Computed values

DFT-HSE06 predicts that Cd₂SiTe₄ (I-42m) (on the lattice of Mg2SiTe4) has a calculated band gap of 2.21 eV.
DFT-HSE06 predicts that magnesium gallium selenide (MgGa₂Se₄) (P-42m) has a calculated band gap of 2.24 eV. As measured, MgGa2Se4 (defect chalcopyrite-like, tetragonal, I-4) has a band gap of 2.96 eV (powder, 300 K, UV-Vis-NIR diffuse reflectance).
HISS+SOC gives LaScNi2Ga2 (P-3m1) (on the lattice of LaScNi2Sn2) a calculated band gap of 0.00 eV.
DFT-HSE06 predicts that Rh₄TiAl₅ (P4/mmm) has a calculated band gap of 0.00 eV.
DFT-HSE06 predicts that Pb₂SnSSe₂ (Fmm2) has a calculated band gap of 0.33 eV.
DFT-HSE06 predicts that KAs₄O₆I (P6/mmm) has a calculated band gap of 3.58 eV.
DFT-HSE06 predicts that Zn₃Sc₂O₆ (R3m) has a calculated band gap of 3.76 eV.
DD-RSH-CAM gives strontium zinc oxide (SrZnO₂) (R-3m) a calculated band gap of 5.56 eV. In experiments on SrZnO2 (Pnma), the band gap is 3.95 eV (nanostructure, optical absorption edge).
GW (G₀W₀@HSE06) gives MgCdZn2Se4 (P-42m) a calculated band gap of 2.88 eV.
evGW0@r²SCAN gives VCr₃Se₃S₃ (P1) (remark: not the ground state) a calculated band gap of 0.94 eV.
DFT-r2SCAN predicts that Ti₂NbAl₅ (Pmmm) has a calculated band gap of 0.00 eV.
DFT-r2SCAN gives GaAl3N2P2 (Pm) a calculated band gap of 1.10 eV.
DFT-r2SCAN predicts that Hf₂NbN (Cmmm) has a calculated band gap of 0.00 eV.
DFT-HSE06 gives NaAuBaSe₂ (P2/c) (on the lattice of NaAuPbSe2) a calculated band gap of 2.68 eV.
DFT-HSE06 gives silver aluminate (AgAlO₂) (Pna2₁) a calculated band gap of 2.38 eV. In experiments on AgAlO2 (Pna21), the band gap is 2.95 eV (orthorhombic β).
rVV10 predicts that SrNiSi₂ (C2/m) has a calculated band gap of 0.00 eV.
DD-r²SCANH predicts that niobium pentoxide (Nb₂O₅) (C2/m) (-0.8% uniaxial strain along [100]) has a calculated band gap of 5.08 eV. In experiments on unstrained Nb2O5 (phase not stated), the band gap is 3.4 eV (approximate).
HSE12s+SOC predicts that W3VC2Si2 (P3m1) (on the lattice of W3TiC2Si2) has a calculated band gap of 0.00 eV.
HISS gives ordered InP₀.₄As₀.₄Sb₀.₂ (Cm) a calculated band gap of 0.73 eV.
DFT-HSE06 gives Be₂AgGaSe₄ (I-42m) a calculated band gap of 2.65 eV.
DFT-HSE06 gives Cu₅AuIn₂ (I4/mmm) (on the lattice of Pd5AuIn2) a calculated band gap of 0.00 eV.
DFT-HSE06 predicts that Zr2HfNbSe8 (C2/m) (+2% biaxial strain in the (100) plane, other dimensions held) has a calculated band gap of 0.00 eV.
HISS gives ZrWTi₂Si₄ (Pm) a calculated band gap of 0.00 eV.
DFT-HSE06 gives wurtzite ZnSe (P63mc) a calculated band gap of 2.49 eV. As measured, ZnSe (P63mc) has a band gap of 2.8 eV (wurtzite, 0 K, direct).
HLE17 predicts that spinel cadmium gallate has a calculated band gap of 2.81 eV. In the lab, it shows a band gap of 3.5 eV (powder, diffuse reflectance).
MN12-SX gives chalcopyrite GaAs₀.₅P₀.₅ a calculated band gap of 1.92 eV. As measured, GaAs0.5P0.5 (alloy, F-43m) has a band gap of 2.0 eV (300 K).
rVV10 predicts that GeClI (Pnma) (on the lattice of SnClI) has a calculated band gap of 2.09 eV.
PBEsol+D3 predicts that Ag₂HgSiS₃Se (Cm) has a calculated band gap of 0.50 eV.
TASK gives stibnite antimony trisulfide (Pnma) (+1.5% biaxial strain in the (001) plane) a calculated band gap of 1.93 eV. In the lab, unstrained Sb2S3 (antimonite, Pnma) shows a band gap of 1.7 eV.
DFT-HSE06 gives Ta₃Mn₃Ir₃AlTl₂ (Imm2) a calculated band gap of 0.97 eV.
DD-RSH-CAM predicts that RbHS (P21/m) (on the lattice of KHS) has a calculated band gap of 6.09 eV.
r²SCAN+rVV10 predicts that CaCdBi₂S₄Br₂ (C2/m) has a calculated band gap of 2.24 eV.